With MS2, we obtain for LaYH6O6 (P-6) (-1.2% biaxial strain in the (0001) plane) an atomic volume of 9.1 Å³/atom. With rev-vdW-DF2, we obtain for ordered PbS0.2Se0.4Te0.4 (Imm2) (remark: doubtful: it includes the strain energy of another functional's geometry) a heat of formation of -0.49 eV/atom. With PBE, we obtain for InGaAlSb3 (P3m1) (+2.25% shear strain between [1-100] and [0001]) a calculated E_gap of 0.00 eV. Calculations on PdNi (R-3m) (-1% biaxial strain in the (0001) plane) with PBEsol yield a unit-cell parameter a of 2.629 Å, a unit cell dimension c of 12.61 Å, a D_calc of 10.89 g/cc, a mean nearest-neighbor separation of 2.593 Å, a minimum distance from Pd to its nearest neighbors of 2.593 Å and a longest Pd–neighbour distance in the first coordination sphere of 2.629 Å. Calculations on HfZrGe2O8 (Pm) with SCAN yield a me* of 0.78 mₑ. Calculations on NiAs-type CrSb with PBEsol yield a unit-cell parameter a of 3.949 Å, a unit cell dimension c of 5.754 Å, a D_calc of 7.428 g/cc and a mean nearest-neighbor separation of 2.696 Å. Experiment gives it a = 4.127, c = 5.451 Å (NiAs type, 298 K) and a density of 7.11 g/cm³ (hexagonal, 298 K). Calculations on AgCd2FeTe4 (Cm) with PBE yield an average DOS within approximately ±0.2 eV of the Fermi level of 0.565 states/eV per atom, a spin polarization around the Fermi energy of -33.39 % and a largest local magnetic moment (spin contribution) of 3.233 μ_B. With PBEsol, we obtain for orthorhombic ZnGeN2 (Pna2_1) a heat of formation of -0.30 eV/atom. With SevenNet-l3i5+D3(BJ) (machine-learned potential), we obtain for ordered Ge2.5Sn0.5N4 (R-3m) (remark: without LO-TO splitting) a highest Γ-point phonon frequency of 763 cm-1. With HSE06@PBE, we obtain for columbite-type SnO2 a calculated E_gap of 3.07 eV. In experiments on SnO2 (Pbcn), the band gap is 3.74 eV (film, optical transmission). With LDA, we obtain for Y2InGaO6 (P-6m2) (+3.6% shear strain between [11-20] and [0001]) a harmonic average of the effective mass of holes over crystal directions of 1.203 mₑ. With PBEsol, we obtain for MgPb (Pmma) (-1.5% biaxial strain in the (001) plane) (remark: without LO-TO splitting) a highest Γ-point phonon frequency of 184 cm-1. Calculations on LiSn2As2 (R-3m) with PET-MAD-S 1.6 (machine-learned potential) yield a GH of 18.80 GPa, a Young's modulus (Voigt–Reuss–Hill average) of 48.52 GPa, a C11 of 91.37 GPa, a C12 of 29.26 GPa, a C13 of 17.11 GPa and a C33 of 53.74 GPa. Calculations on 1T-TiS2 (P-3m1) with rev-vdW-DF2 yield a min. optical phonon freq. at Γ (imag. as negative) of 151.7 cm-1. With LDA+SOC, we obtain for HgIn (R-3m) an average DOS within approximately ±0.2 eV of the Fermi level of 0.428 states/eV per atom and an average electron speed at the Fermi level of 12.14 10⁵ m/s. Calculations on Ni2PAsS2 (P2_1) (-1% biaxial strain in the (001) plane) with PBE yield an average DOS within approximately ±0.4 eV of the Fermi level of 0.504 states/eV per atom, a total energy per atom referenced to zero strain of 2.290 meV atom⁻¹ and a mean in-plane normal stress in the tension-positive convention of -2.418 GPa.